Calculated properties

γ-nickel / SevenNet-0 (machine-learned potential) / bulk modulus K: 225 GPa [experiment: bulk modulus 186 GPa (isothermal)]
tetragonal perovskite strontium hafnate / r2SCAN (remark: doubtful: it includes the strain energy of another functional's geometry) / heat of formation: -3.74 eV/atom [experiment: SrHfO3 (Pnma): formation enthalpy -1784 kJ/mol (298 K, Kubaschewski's thermochemical tables)]
kalsilite KAlSiO4 [P31c, trigonal], biaxial ε∥ = -3%, (0001) plane / PBEsol / computed band gap Eg: 4.72 eV
Mo2SeTe3 [P2_1/m, monoclinic] / vdW-DF-cx / average DOS within approximately ±0.4 eV of the Fermi level: 0.357 states/eV per atom
SnBi4Te7 [P-3m1, trigonal], biaxial ε∥ = +0.75%, (0001) plane / rev-vdW-DF2 / strain component in the direction normal to (0001): -0.865 %
KInClBr [P4mm, tetragonal], biaxial ε∥ = +2%, (100) plane / PBE / computed band gap Eg: 2.58 eV
CrWN2 [Pmm2, orthorhombic], +1% axial strain in the [010] direction / revPBE / average DOS within approximately ±0.2 eV of the Fermi level: 0.630 states/eV per atom / Fermi velocity averaged over the Fermi surface: 3.363 10⁵ m/s
Ge4SSe3 [Pm, monoclinic] / LDA / me*: 0.23 m₀
RbTa2O5 [Cmmm, orthorhombic] / PBEsol / heat of formation: -2.69 eV/atom
TaRu [R-3m, rhombohedral] / PBEsol / average DOS within approximately ±0.2 eV of the Fermi level: 1.170 states/eV per atom / Fermi velocity averaged over the Fermi surface: 4.297 10⁵ m/s
BeHg3Zn2S6 [Cm, monoclinic] / r2SCAN / me*: 0.13 m₀
rhombohedral double perovskite Ba2BiTaO6 / PBEsol (remark: without LO-TO splitting) / ω_max(Γ): 761 cm^-1
TiReS3Se [P3m1], -3% biaxial strain in the (0001) plane, other dimensions held / PBE+D3(BJ) (remark: doubtful) / average DOS within approximately ±0.4 eV of the Fermi level: 0.618 states/eV per atom / spin polarization near EF: 4.36 %
WMoS3Se [Cm, monoclinic] / PBE+D3(BJ) / lattice parameter a: 25.13 angstrom / b lattice parameter: 3.182 angstrom / cell parameter along the c axis: 5.513 angstrom / density: 7.025 g/cc / nearest-neighbor distance averaged over all atoms: 2.423 angstrom / lattice parameter β (conventional cell): 102.7 degrees
ZnCu2 [I4/mmm, tetragonal] / PBE / heat of formation: -0.05 eV/atom
GeSi3 [P2/m, monoclinic], biaxial ε∥ = +2.4%, (001) plane / r2SCAN / V/N: 21.5 Å³ per atom
Cu2Al3 [P-3m1, trigonal], biaxial ε∥ = +0.8%, (0001) plane / PBE / lowest optical phonon frequency at Γ (imaginary shown as negative): 109.6 cm^-1
RuIr5 [C2/m, monoclinic], -1.2% axial strain in the [001] direction / rVV10 / average DOS within approximately ±0.2 eV of the Fermi level: 0.849 states/eV per atom
cadmium sulfide (CdS) [P6_3mc, hexagonal] / HSE06@PBE / computed min. direct gap: 2.073 eV [experiment: CdS (sphalerite, F-43m): band gap 2.42 eV (298 K)]
CoPt4Ni3 [P4mm, tetragonal] / LDA / magnetic moment: 0.58 μ_B/atom
In2PAs [Pm, monoclinic], (001) plane strained biaxially by +1%, remaining dimensions unchanged / PBE (remark: doubtful: the gap is so narrow that the bands may be crossed or inverted) / computed min. direct gap: 0.035 eV
Ba2ZrSnO6 [P4/mmm, tetragonal], +0.5% axial strain in the [100] direction / HSE06@PBE / computed min. direct gap: 4.252 eV [experiment: unstrained BaZr0.5Sn0.5O3 (alloy, Pm-3m): band gap 4.2 eV (UV-vis diffuse reflectance at room temperature)]
413 MAX phase Ti4AlN3, biaxial ε∥ = +2%, (0001) plane / PET-OMAD-S+D3(BJ) (machine-learned potential) / elastic strain energy: 9.861 meV per atom / average in-plane normal stress (+ tensile, − compressive): 7.177 GPa
scrutinyite-type tin dioxide / PET-OMat-S (machine-learned potential) / bulk modulus K: 167 GPa [experiment: bulk modulus 208 GPa (powder, X-ray diffraction in a diamond anvil cell)]